First-principles data

At the DFT-HSE06 level, α-BiB3O6 (C2) (on the r2SCAN structure) (remark: on the structure from r²SCAN, of the electrons alone, at long wavelengths) shows a refractive index of 1.79 and a birefringence of 0.162. Measurements on BiB3O6 (C2) find a refractive index of 1.917 (single crystal, at 1064 nm, greatest principal value, 298 K).

At the vdW-DF-cx level, chiolite Al3F14Na5 shows a volume of 12 Å³/atom. In the lab, it shows a volume of 11.63 Å³/atom (diffraction).

According to r2SCANh, phenakite-type BeF4Li2 has a volume of 11 Å³/atom. In experiments on BeF4Li2 (R-3), the volume is 10.82 Å³/atom (diffraction).

According to optB86b-vdW, zircon-type CrO4Y has a lattice constant a of 7.115 Å and a lattice constant c of 6.248 Å. In the lab, it shows a = 7.089, c = 6.281 Å (zircon, 300 K, powder XRD).

According to r2SCAN0, CoPt3 (Pm-3m) has a volume of 15 Å³/atom. In the lab, it shows a volume of 14.06 Å³/atom (diffraction).

According to r2SCAN+rVV10, FeB-type TiSi (Pnma) has a lattice constant a of 6.492 Å, a lattice constant b of 3.626 Å and a lattice constant c of 4.982 Å. Measurements on it find a = 6.55, b = 3.64, c = 4.99 Å (published cell of synthetic TiSi, on the paper's own axes).

According to RPBE, SrAl2O4 (P21) has a formation energy of -2.9 eV/atom. Experiment gives it a formation enthalpy of -2325 kJ/mol (298 K, Barin's thermochemical tables).

According to vdW-DF-cx, zircon-type HoO4P has a volume of 12 Å³/atom. Experiment gives it a volume of 11.86 Å³/atom (diffraction).